Simulation summary

At the rev-vdW-DF2 level, CuAu-type In0.5Ga0.5P (+3% biaxial strain in the (001) plane) shows an energy relative to the unstrained structure of 12.36 meV atom⁻¹ and an average in-plane stress (tensile positive) of 2.795 GPa.
Measurements on KBr (Fm-3m) find a band gap of 7.4 eV. According to HSE06@PBE, B1 potassium bromide has a computed E_gap of 5.59 eV.
According to DFT-PBEsol, blue gold (AuIn2) (-0.8% biaxial strain in the (001) plane) has a ρλ figure of merit for basal-plane transport of 11.37 10⁻¹⁶ Ω m², a product of resistivity and electron mean free path along the c direction of 10.76 10⁻¹⁶ Ω m², an energy relative to the unstrained structure of 0.184 meV atom⁻¹ and an average in-plane stress (tensile positive) of -0.419 GPa.
According to DFT-PBEsol, tetragonal GaAl2BN4 (I-42m, no. 121) has a bulk modulus K of 230 GPa.
According to PET-OMAD-S (machine-learned potential), AgPb3 (Pm-3m) has an isotropic shear modulus μ (Hill approximation) of 7.81 GPa, a VRH-averaged elastic modulus E of 22.21 GPa, a highest Γ-point phonon frequency of the simulation cell of 76.64 cm⁻¹, a Poisson's ratio (Hill) of 0.421, a speed of sound (longitudinal, polycrystalline) of 2.253 km s⁻¹ and a shear sound speed (polycrystalline) of 0.831 km s⁻¹.
In experiments on unstrained HfC (cubic (A1), Fm-3m), the resistivity is 37 μΩ cm. According to DFT-r2SCAN, B1 hafnium(IV) carbide (+3% uniaxial strain along [001]) has an electron-phonon resistivity at 300 K of 15.5 micro-ohm cm.
At the revPBE level, LaPd2Ge2 (I4/mmm) shows a D(E) averaged from about 0.2 eV below to about 0.2 eV above EF of 0.547 states/eV per atom.
According to DFT-PBEsol, zinc-blende ZnSe (F-43m) (+3% biaxial strain in the (110) plane, other dimensions held) has an average nearest-neighbor distance of 2.477 angstrom, a smallest first-neighbour distance of selenium of 2.477 angstrom and a first-shell Se bond distance (max.) of 2.497 angstrom.
As measured, TaC (Fm-3m) has a volume of 11.04 Å³/atom (diffraction). At the DFT-PBE level, rock-salt TaC (Fm-3m) shows an average volume per atom of 11.2 Å³/atom.
At the DFT-r2SCAN level, WMoSi (F-43m) shows a D(E) averaged from about 0.2 eV below to about 0.2 eV above EF of 0.607 states/eV per atom and a mean Fermi speed of 5.805 10⁵ m/s.
At the MACE-MPA-0 (machine-learned potential) level, tetragonal RuIrGeSi (P4mm, no. 99) shows a ΔHf of -0.32 eV atom⁻¹.
According to optB88-vdW, tetragonal GaAl2N3 (I-4m2, no. 119) has an average volume per atom of 11.0 Å³/atom.